Experimentally, FeCr2S4 (Fd-3m) has an ordered moment of 3.69 μB (for Fe, at 4 K, by neutron diffraction, on a powder). FeCr2S4 (iron chromium sulfide) (#227) was studied in HSE06 (remark: doubtful: the run may have ended in a false, metastable or unconverged electronic or spin state), where its largest spin moment on one atom equals 3.273 μB.
Within LDA (VWN), SnHfO4 (tin hafnium oxide) (#65) is found to have a computed band gap of 2.01 eV.
Within PET-MAD-S 1.6 (machine-learned potential), Hf2Ti2C3N (#160) is found to have an elastic constant C44 of 186.8 GPa.
Within PBE, WSi2 (Fm-3m) is found to have a density of states within about 0.2 eV of the Fermi level of 0.798 states/eV per atom.
Within PBEsol, Rb2MoCl6 (Fm-3m) is found to have a volume of 27.0 Å³/atom.
As measured, unstrained SrTiO3 (Pm-3m) has a density of 5.13 g/cm³ (specific gravity). Within PBEsol, cubic SrTiO3 (Pm-3m) (+1.6% biaxial strain in the (110) plane) is found to have a density of 5.041 g/cm³, a mean distance to the nearest neighbour of 2.114 Å, a shortest distance from O to its first shell of neighbours of 1.954 Å, a longest distance from O to its first shell of neighbours of 1.979 Å and a strain normal to the (110) plane of -0.985 %.
Within MACE-MPA-0 (machine-learned potential), KHP2O6 (#155) is found to have a lowest optical phonon at the zone centre (negative if imaginary) of -1230 cm⁻¹.
Within PBE+D3(BJ), InSbSeTe2 (R3m) (-1.5% uniaxial strain along [1-100]) is found to have a computed band gap of 0.00 eV.
Within LDA, Mg2SSe (#160) (remark: doubtful: it includes the strain energy of another functional's geometry) is found to have an energy of formation of -1.36 eV/atom.
As measured, Cu2O (Pn-3m) has a volume of 12.97 Å³/atom (diffraction). Within PBE+D3(BJ), cuprite Cu2O is found to have a volume of 13.1 Å³/atom.
Ga3AlP3As (R3m) (+3% biaxial strain in the (0001) plane, other dimensions held) was studied in LDA, where its computed smallest direct gap equals 0.848 eV.
Mo4S7Se (#8) was studied in GFN1-xTB (tight binding) (remark: doubtful: it relaxed to a cell whose proportions differ from the given one's by over 8%), where its hole mass (harmonic mean over directions) equals 1.215 m_e.
AuPSn2O6 (Pmm2) was studied in PBE, where its volume equals 13.4 Å³/atom.
Within MS2, SnC (tin carbide) (#216) (lattice fixed to that of TiC) is found to have a hole mass (harmonic mean over directions) of 0.274 m_e.
MnAuP (manganese gold phosphide) (#189) was studied in PBE (remark: doubtful), where its energy of formation equals 0.11 eV/atom.
CaCu5-type LaNi5 (P6/mmm) was studied in PBEsol, where its net moment equals 0.21 μB/atom.